Calculated properties

Calculations on rhombohedral AlGeSb (R-3m) with r2SCAN (remark: metallic, and in good metals electrons carry most of the heat; the lattice part leaves out scattering by electrons, so may be too high) yield a lowest Γ-point phonon frequency excluding acoustic modes (imaginary reported as negative) of 45.65 1/cm, a lattice thermal conductivity at 300 K, averaged over x, y and z of 25.62 W m-1 K-1, a lattice contribution to the thermal conductivity normal to the c axis at 300 K of 28.23 W m-1 K-1, a κ_L,c(300 K) of 20.40 W m-1 K-1 and an average κ_L at 300 K (isotopically pure) of 26.81 W m-1 K-1.
With r2SCAN, we obtain for tetragonal Mo4CuGa (I422) a ρ_ab (phonon-limited, 300 K) of 97.25 μΩ-cm, a ρ_ph(300 K) along c of 58.45 μΩ-cm, a λ of 0.434 and an average distance an electron travels between collisions at 300 K of 3.441 nm.
With PBEsol, we obtain for rhombohedral InGa2B2Sb5 (R3m) an elastic stiffness coefficient c44 of 29.54 GPa, an isotropic Poisson ratio (VRH) of 0.286, a H_V (empirical estimate) of 4.476 GPa, a polycrystalline longitudinal sound velocity of 4.117 km s⁻¹, a transverse acoustic velocity v_T in polycrystalline form of 2.252 km s⁻¹ and a Debye temperature from elastic constants of 255.2 K.
With PET-OMAD-S (machine-learned potential), we obtain for tetragonal CuAgZnGeS4 (I-4) (at the lattice parameters of CuAgZnSnS4) a lowest Γ-point phonon frequency excluding acoustic modes (imaginary reported as negative) of 64.54 1/cm.
Calculations on tetragonal MgCuPd2 (P4/mmm) with r2SCAN yield a density of 8.776 g/cc, a mean nearest-neighbour (NN) spacing of 2.648 Å, a unit cell dimension a of 4.194 Å, a lattice parameter c of 3.235 Å and a mean bond length between the Cu site and its 12 nearest neighbours of 2.754 Å.
Measurements on Cu2ZnSnSe4 (I-4) find a formation enthalpy of -392 kJ/mol, or -0.5079 eV/atom (calorimetry of direct synthesis from the elements). Calculations on Cu2ZnSnSe4 (Pmn21) with r2SCAN yield an E_form of -0.5 eV/atom.
Calculations on cubic RhCu2 (Fd-3m) with HSE12s yield a net magnetic moment μ of 0.3 Bohr magnetons per atom.
Calculations on trigonal ordered Cd0.5Zn0.5Se0.25Te0.75 (P3m1) with Stillinger-Weber (force field) yield a bulk elastic modulus of 50 GPa.
With r2SCAN, we obtain for CuAu-ordered Ga0.5Al0.5N (sheared by +3.38% between the [100] and [001] axes) a mean nearest-neighbour (NN) spacing of 1.897 Å, a d_min(Ga–first shell) of 1.938 Å and a distance from gallium to the furthest atom in its first coordination sphere of 1.966 Å.
With PET-OMAD-S (machine-learned potential), we obtain for Pb3ZnTe4 (C2/m) (remark: without LO-TO splitting) a maximum zone-center phonon frequency (no LO-TO splitting) of 116 1/cm.
Calculations on PbTe (P63/mmc) (+1.2% biaxial strain in the (11-20) plane) with rev-vdW-DF2 yield a strain energy per atom of 2.053 meV/atom and a direction-averaged in-plane stress σ_ip (positive for tension) of 0.745 GPa.
Calculations on tetragonal BaCdIn3 (I-4m2) with SG4 yield an electronic DOS in a window of about ±0.2 eV centered on the Fermi energy of 0.343 states/eV per atom.